First-principles data

Sn2HfSiO6 (space group R3); r2SCAN+rVV10; cell length a: 5.060 Å; unit cell dimension c: 20.38 Å; ρ: 5.952 g cm⁻³; ⟨dNN⟩: 1.897 Å
Mg2RhAl3 (space group R-3m), at 5 GPa; r2SCAN; cell length a: 5.185 Å; unit cell dimension c: 12.30 Å; ρ: 4.045 g cm⁻³; ⟨dNN⟩: 2.671 Å; minimum first-shell distance around Al: 2.538 Å; longest center-to-vertex distance in the Al coordination polyhedron: 3.031 Å
Zr2FeCo2 (space group Immm); PBEsol; cell length a: 3.748 Å; length of lattice vector b: 5.060 Å; unit cell dimension c: 7.831 Å; ρ: 7.964 g cm⁻³; ⟨dNN⟩: 2.455 Å
Co4Ru5 (space group I4/mmm), +1% uniaxial strain along [110]; r2SCAN; cell length a: 7.739 Å; unit cell dimension c: 3.651 Å; ρ: 11.26 g cm⁻³; ⟨dNN⟩: 2.544 Å; minimum first-shell distance around Co: 2.537 Å; longest center-to-vertex distance in the Co coordination polyhedron: 2.601 Å
NbW2Se6 (space group Cm); r2SCAN+rVV10; cell length a: 13.01 Å; length of lattice vector b: 3.361 Å; unit cell dimension c: 10.10 Å; ρ: 8.204 g cm⁻³; ⟨dNN⟩: 2.539 Å; conventional unit cell angle β: 121.1 °
TaW3SSe7 (space group P3m1); r2SCAN+D3(BJ); cell length a: 3.320 Å; unit cell dimension c: 25.85 Å; ρ: 8.864 g cm⁻³; ⟨dNN⟩: 2.525 Å
CoRu2Sb (space group Fm-3m), +3% biaxial strain in the (111) plane; PBEsol; cell length a: 6.180 Å; ρ: 10.79 g cm⁻³; ⟨dNN⟩: 2.575 Å; minimum first-shell distance around Ru: 2.566 Å; longest center-to-vertex distance in the Ru coordination polyhedron: 2.712 Å; lattice strain Δd/d0 of the (111) planes: -2.175 %
PtCu (space group C2), -2.4% biaxial strain in the (100) plane; r2SCAN; cell length a: 9.483 Å; length of lattice vector b: 5.255 Å; unit cell dimension c: 4.491 Å; ρ: 16.19 g cm⁻³; ⟨dNN⟩: 2.572 Å; minimum first-shell distance around Cu: 2.557 Å; vs lab value: unstrained PtCu (hongshiite, R-3m): density = 15.63 g/cm³
Zn4InPbSi2As8 (space group Amm2), +2% uniaxial strain along [010]; r2SCAN; cell length a: 8.112 Å; length of lattice vector b: 8.300 Å; unit cell dimension c: 11.25 Å; ρ: 5.433 g cm⁻³; ⟨dNN⟩: 2.429 Å; minimum first-shell distance around In: 2.638 Å
Pb2BO3Br (space group P321); r2SCAN; cell length a: 4.996 Å; unit cell dimension c: 6.767 Å; ρ: 6.279 g cm⁻³; ⟨dNN⟩: 1.934 Å; vs lab value: a = 4.96, c = 6.733 Å
Zr3Ni4Sb2As2 (space group I-42m); r2SCAN; cell length a: 5.997 Å; unit cell dimension c: 11.48 Å; ρ: 7.254 g cm⁻³; ⟨dNN⟩: 2.526 Å
ScFeC2 (space group Amm2), -0.8% biaxial strain in the (001) plane; PBEsol; cell length a: 3.165 Å; length of lattice vector b: 4.424 Å; unit cell dimension c: 5.814 Å; ρ: 5.092 g cm⁻³; ⟨dNN⟩: 1.772 Å; minimum first-shell distance around Sc: 2.436 Å
krypton (space group Im-3m); HSE06+D3; cell length a: 4.807 Å; ρ: 2.505 g cm⁻³; ⟨dNN⟩: 4.163 Å; minimum first-shell distance around Kr: 4.163 Å; longest center-to-vertex distance in the Kr coordination polyhedron: 4.163 Å; vs lab value: Kr (solid, Fm-3m): density = 3.13 g/cm³ (solid)
Hf4CrCN4 (space group I4mm); r2SCAN; cell length a: 3.190 Å; unit cell dimension c: 22.34 Å; ρ: 12.19 g cm⁻³; ⟨dNN⟩: 2.176 Å
TiSeS4 (space group P2/m), -2.4% biaxial strain in the (100) plane; HSE06+D3; cell length a: 5.899 Å; length of lattice vector b: 3.365 Å; unit cell dimension c: 5.936 Å; ρ: 3.595 g cm⁻³; ⟨dNN⟩: 2.401 Å; minimum first-shell distance around Se: 2.424 Å
wolframite-type nickel(II) molybdate, spins parallel; PBEsol; cell length a: 4.508 Å; length of lattice vector b: 5.612 Å; unit cell dimension c: 4.858 Å; ρ: 5.909 g cm⁻³; ⟨dNN⟩: 1.867 Å